{"compound": "PbNd3Sb4Se4S8", "space_group": "P1", "method": "r2SCAN+rVV10", "B0 [GPa]": 46}
{"compound": "MoSi2N4", "space_group": "P63/mmc", "method": "DFT-r2SCAN", "elastic shear modulus [GPa]": 80, "tensile modulus [GPa]": 193}
{"compound": "Bi2Sc3Zr3N4(010)", "space_group": "Pnnm, orthorhombic", "method": "PET-MAD, on structures that it relaxed and DFT didn't", "remark": "on (010), O next to Sc and Zr, H to Bi and Sc", "MLIP activation barrier Ea for dissociation of adsorbed H2O at MLIP-optimized geometries [eV]": 0.11, "MLIP transition-state energy for H2O dissociation on MLIP-relaxed structures [eV]": -1.03}
{"compound": "MgPd4", "space_group": "Cmmm, orthorhombic", "method": "DFT-r2SCAN", "atomic volume [Å³/atom]": 15.1}
{"compound": "TiTaPd6(10-11)", "space_group": "P63/mmc, hexagonal", "method": "DFT-r2SCAN", "γ_surf [J/m^2]": 1.94}
{"compound": "BaPdZn", "space_group": "P4/nmm", "system": "(001) surface", "method": "DFT-PBEsol", "WF [eV]": 2.08}
{"compound": "Ta4SiB5", "space_group": "Cmcm, orthorhombic", "system": "isolated Ti impurity", "method": "DFT-r2SCAN", "ΔH_sol(Ti on Ta site) [eV]": -2.58, "E_sol(Ti_Ta) at the solubility limit [eV]": -0.08, "misfit volume of substitutional titanium on the tantalum sublattice [Å^3]": -1.5}
{"compound": "ordered CdSe0.8S0.2(11-20)", "space_group": "P3m1, trigonal", "method": "r2SCAN+rVV10", "γ_surf [J/m^2]": 0.45}
{"compound": "ScRhO3", "space_group": "Pnma", "method": "DFT-r2SCAN", "formation energy per atom [eV/atom]": -2.35}
{"compound": "Zr11Ge5O32", "space_group": "P-4, tetragonal", "method": "DFT-r2SCAN", "formation energy per atom [eV/atom]": -3.14}
{"compound": "La6MoO12", "space_group": "R-3, rhombohedral", "method": "the RPA on formation and cohesion (on r2SCAN's orbitals)", "formation energy from exact exchange plus RPA correlation (EXX+RPA) [eV/atom]": -3.32}
{"compound": "anti-CdCl2-type cesium oxide", "method": "HSE06+D3", "theoretical minimum vertical gap between the valence and conduction bands [eV]": 2.67, "theoretical band gap with SOC [eV]": 2.07, "mass density [g cm⁻³]": 4.68, "decomposition energy (negative if stable) [meV per atom]": 24, "observed": "smallest direct gap 2.2 eV (powder, 4.2 K, optical absorption), band gap 2.1 eV (n-type, approximate), density 4.65 g/cm³"}
{"compound": "Ba4WO7", "space_group": "P21, monoclinic", "method": "B3LYP", "formation energy per atom [eV/atom]": -2.86}
{"compound": "La2Zr4Al3C3(13-2)", "space_group": "C2/m, monoclinic", "method": "DFT-r2SCAN", "WF [eV]": 3.32}
{"compound": "Cs2TeSe4", "space_group": "C2/m", "method": "r2SCAN+rVV10", "mean surface energy of the equilibrium morphology [J/m^2]": 0.28, "percentage of total facet area from the dominant form in the equilibrium morphology [%]": 40, "flatness of the Wulff polyhedron": 1.07, "elongation of the Wulff polyhedron": 1.38, "sphericity of the Wulff shape": 0.90, "E_form (5 nm NP) [eV/atom]": -0.699}
{"compound": "Pt2TlSi", "space_group": "Pmmn, orthorhombic", "method": "DFT-PBEsol", "formation energy per atom [eV/atom]": -0.48}